Simulation summary

Cd<sub>3</sub>In<sub>3</sub>P<sub>3</sub>SSe<sub>2</sub> in Cm, monoclinic, pressure: 1 GPa by DFT-PBEsol (remark: without LO-TO splitting) -> top optical phonon 346 cm-1
Si<sub>2</sub>V<sub>3</sub>W in Fmm2, orthorhombic by TM -> density of states within about 0.2 eV of the Fermi level 0.994 states/eV per atom
ilmenite-type CaO<sub>3</sub>Sn, under biaxial strain of -1% in the (0001) plane by DFT-r2SCAN -> calculated smallest direct gap 4.222 eV
CoNiSc<sub>2</sub>Zn<sub>2</sub>Zr<sub>2</sub> in I4mm, tetragonal by DFT-PBEsol -> volume 16.6 Å³/atom
CrMn<sub>3</sub>Ta<sub>2</sub> in R-3m, rhombohedral by PBEsol+DMFT -> largest lasting moment of a d shell in the paramagnet 0.667 μB, largest instantaneous moment of a d shell 2.077 μB, mass enhancement of the quasiparticles 1.511
TaNiGa in F-43m, +1% biaxial strain in the (001) plane by B1WC -> calculated band gap 0.66 eV
2H delafossite AlCuO<sub>2</sub>, under biaxial strain of +1.6% in the (10-10) plane by DFT-HSE06 -> lattice constant c 11.47 Å, density 4.989 g/cm³, mean distance to the nearest neighbour 1.894 Å, shortest distance from O to its first shell of neighbours 1.892 Å, longest distance from O to its first shell of neighbours 1.930 Å, strain normal to the (10-10) plane -0.814 %; vs observed: unstrained AlCuO2 (delafossite, 2H, P63/mmc): a = 2.863, c = 11.314 Å; unstrained AlCuO2 (delafossite, R-3m): density 5.06 g/cm³
CClLa<sub>2</sub> in R-3m, rhombohedral by LAK -> volume 24.5 Å³/atom; vs observed: volume 23.54 Å³/atom (diffraction)
AlAs<sub>2</sub>Ga<sub>5</sub>P<sub>4</sub> in P3m1, trigonal by DFT-HSE06 -> calculated smallest direct gap 1.675 eV
MoP in P-6m2, hexagonal, under biaxial strain of -1% in the (11-20) plane by DFT-PBEsol -> phonon-limited resistivity at 300 K 9.8 μΩ cm
CaGd<sub>2</sub>InS in P4/mmm, tetragonal by BLYP+U (remark: not the ground state) -> calculated band gap 0.00 eV
N<sub>3</sub>TiVZr in P312, trigonal by DFT-HSE06 -> net moment 0.33 μB/atom
GeSi<sub>5</sub>Sn<sub>2</sub> in P3m1, trigonal by DFT-PBEsol (remark: doubtful: the average over energy may be far from the value at the Fermi level itself, and can even change the other way) -> density of states within about 0.2 eV of the Fermi level 0.104 states/eV per atom
As<sub>4</sub>GeHg<sub>2</sub>Sn in I-4, tetragonal by DFT-PBEsol -> lowest optical phonon at the zone centre (negative if imaginary) 21.87 cm⁻¹
Br<sub>3</sub>Co in C2/m, monoclinic, at the lattice parameters of RhBr<sub>3</sub> by evGW0@r²SCAN -> calculated band gap 2.65 eV
AsB<sub>2</sub>Ga<sub>2</sub>N<sub>2</sub>Sb in Cm, monoclinic by DFT-PBEsol -> energy of formation -0.08 eV/atom